First-principles data

crystal, symmetry, method, result, expt.
Ta, Im-3m, N12-SX, atomic volume 18.6 A^3/atom, volume 18.01 Å³/atom (diffraction)
orthorhombic IrMoRhTa, Pmmm, r²SCAN+rVV10, atomic volume 15.0 A^3/atom, -
tetragonal ErGe₃Ir, I4mm, MACE-MPA-0 (machine-learned potential), K_0 113 GPa, -
tetragonal AgAuCuI₄, I4̄, WC, atomic volume 31.9 A^3/atom, -